Ga3 Si6 Tc5 Zn1 [C2, monoclinic] was studied in r2SCAN, of the electrons alone, at long wavelengths, where its RI equals 4.656 and its linear birefringence equals 0.413.

Within r2SCAN+rVV10, Br3 Cl1 Zn1 [Pmma, orthorhombic] is found to have a ρ_calc of 3.87 g/cm^3, an energy relative to competing phases of 28 meV per atom and a cohesive energy of 2.17 eV/atom.

Within isotropic Eliashberg theory in PBEsol, La6 Th1 Y1 [P4/mmm, tetragonal] is found to have an isotropic Eliashberg Tc of 9.1 K.

InS [Pnma] was studied in an optimally tuned hybrid with spin-orbit coupling, where its computed electronic band gap equals 2.56 eV. Experimentally, InS (Pnnm) has a band gap of 1.9 eV (single crystal, 300 K, optical measurements).

Within r2SCAN+rVV10, Fe3 Rh2 Sn1 [P-3m1, trigonal] is found to have a ρ_calc of 9.74 g/cm^3, an energy relative to competing phases of 61 meV per atom, a cohesive energy of 5.19 eV/atom and an electronic density of states at the Fermi level N(EF) of 0.25 per eV per atom.

Within an independent-particle absorption spectrum (r2SCAN, shifted to HSE06's gap), Mo1 Se1 Te1 [P-6m2, hexagonal] is found to have an ion-clamped dielectric constant within the independent-particle approximation (IPA) of 15.35, a polarization anisotropy of the absorption onset of 0.13 eV, an optical absorption coefficient α at 1310 nm of 0.13 per μm, a birefringence value (Δn) at λ = 1310 nm of 0.878, a RI at 1310 nm of 4.14 and a computed offset of the absorption edge above Eg of 0.54 eV.

Cd1 Na2 S2 [P-3m1, trigonal] was studied in r²SCAN, where its Fröhlich electron–LO-phonon coupling constant α for the conduction band equals 1.55, its electron Fröhlich polaron binding energy E_pol equals 42.9 meV, its optical dielectric constant entering the Fröhlich polaron model equals 4.85, its ε_static (polaron model input) equals 16.6 and its mean longitudinal optical phonon energy ħω_LO equals 27 meV.

Within r²SCAN, As2 Co1 Ni1 [Pnnm, orthorhombic] (non-spin-polarized) is found to have a mean atomic volume of 13.8 Å^3/atom.

In8 Ir1 Y2 [P4/mmm, tetragonal] was studied in linear response in PBEsol, where its EPC constant λ equals 0.36.

P1 Ru1 Y1 [Pnma, orthorhombic] was studied in r²SCAN, where its smallest principal plasma frequency equals 1.91 eV, its intraband plasma frequency maximised over crystal directions equals 2.40 eV, its r.m.s. velocity on the Fermi surface equals 2.74 10⁵ m/s, its ρλ equals 30.2 10⁻¹⁶ Ω m², its ρ × λ (best axis) equals 23.9 10⁻¹⁶ Ω m² and its ρλ figure of merit along the least favorable axis equals 35.0 10⁻¹⁶ Ω m².

Be1 Ca1 H1 P1 [P63mc, hexagonal] was studied in r²SCAN, where its computed Eg^dir equals 1.37 eV.

SrIn2P2 [P63/mmc] was studied in r²SCAN, where its magnetic moment per atom equals 0.00 μ_B/atom.

Ag3 Br4 Cu1 [Pm-3m, cubic] was studied in r2SCAN+rVV10, averaged at 300 K, where its direction-averaged hole mass equals 1.18 m_0.

Li4GeO4 [Cmcm] was studied in r2SCAN, averaged at 300 K, where its direction-averaged hole mass equals 3.37 m_0.

Hg2 In1 Na1 O4 [C2/m, monoclinic] (gap: HSE06, wavelength: 589, thickness: 500) was studied in r2SCAN with independent particles and HSE06's gap, where absorption reaches 1 per μm (remark: by direct transitions alone, 0.50 eV above the indirect gap), where its photon energy at which the absorption coefficient reaches 1 μm⁻¹ equals 3.16 eV.

SrOs2P2 [I4/mmm] was studied in r²SCAN, where its ΔEf equals -0.75 eV/atom.